Computed values

At the PBEsol level, Ga on the Ge site in GeSi5 (space group #12) (on 1 of 6 sublattice sites) (remark: doubtful) shows a b-axis lattice constant of 11.54 Å and an avg. dopant–NN distance (4 neighbors) of 2.411 Å.
According to rVV10, AlGa2N3 (space group #42) has a b-axis lattice constant of 9.777 Å, a c of 5.468 Å, a theoretical density of 4.115 g/cm³, a mean nearest-neighbour distance of 1.830 Å and a mean Al–neighbor distance (3 nearest neighbors) of 1.810 Å.
According to PBEsol, Rh3Te2 (space group #63) has a b-axis lattice constant of 12.36 Å and a c of 7.713 Å. In experiments on it, a = 3.697, b = 12.446, c = 7.694 Å (diffraction, on the paper's own axes).
At the PBEsol level, FeTeO4F (space group #15) (remark: not the ground state; doubtful) shows a b-axis lattice constant of 7.569 Å.
According to LDA, stannous fluoride (space group #19) has a b-axis lattice constant of 5.172 Å and a c of 7.970 Å. In the lab, SnF2 (P212121) shows a = 4.989, b = 5.139, c = 8.478 Å (powder, diffraction, on the paper's own axes).
At the PBE level, Ag on the Si site in GeSi2O6 (space group #5) (on 1 of 8 sublattice sites) shows a b-axis lattice constant of 4.896 Å, a c of 5.779 Å and an avg. dopant–NN distance (4 neighbors) of 1.988 Å.
According to PBEsol, PdSeS (space group #14) (remark: doubtful) has a b-axis lattice constant of 7.602 Å and a c of 5.589 Å.
According to PBEsol, selenium monosulfide (space group #5) (remark: doubtful) has a b-axis lattice constant of 4.127 Å and a c of 7.230 Å.